First-principles data

* LaSm3Fe4O12 in Pm: r2SCAN+U (remark: 4f levels left out) computed least direct gap 2.69 eV
* PbTb2Se4 in P2/m: HSE (remark: 4f levels left out) computed least direct gap 2.39 eV, computed band gap with spin-orbit coupling 1.98 eV
* Sr4Ga6O12Te in I-43m: HSE computed least direct gap 3.15 eV, computed band gap with spin-orbit coupling 2.96 eV
* Tl5Re6Se8Cl7 in R3c: HSE computed least direct gap 2.92 eV
* TeSe in P1: r²SCAN computed least direct gap 1.02 eV; vs experiment: Se0.5Te0.5 (alloy, P3121): optical gap 0.75 eV (approximate, nominal composition, optical absorption)
* Sc2GeTe4 in Fd-3m: HSE computed least direct gap 0.96 eV, computed band gap with spin-orbit coupling 0.78 eV
* CuAu-I ordered InGaAs2: HSE computed least direct gap 0.62 eV, density 5.42 g/cm³, energy above competing phases 22 meV/atom; vs experiment: Ga0.5In0.5As (alloy, F-43m): band gap 0.72 eV (polycrystal, 300 K, direct, n = 5e16 to 2.5e18 cm-3, photoconductivity)
* CaTi2SnO6 in Amm2: HSE computed least direct gap 2.89 eV
* In2HfS3 in P21/m: HSE computed least direct gap 0.98 eV, computed band gap with spin-orbit coupling 0.55 eV, density 5.34 g/cm³, energy above competing phases 43 meV/atom
* 3R-AgGaO2: HSE computed least direct gap 3.45 eV, computed band gap with spin-orbit coupling 2.02 eV, density 7.23 g/cm³, energy above competing phases -36 meV/atom; vs experiment: band gap 2.5 eV (3-layer polytype, powder, diffuse reflectance); AgGaO2 (Pna21): band gap 2.2 eV (powder)
* In2AlP3 in Imm2: HSE computed least direct gap 2.19 eV, computed band gap with spin-orbit coupling 2.18 eV
* Cu2HgGeTe3S in Cm: HSE computed least direct gap 0.50 eV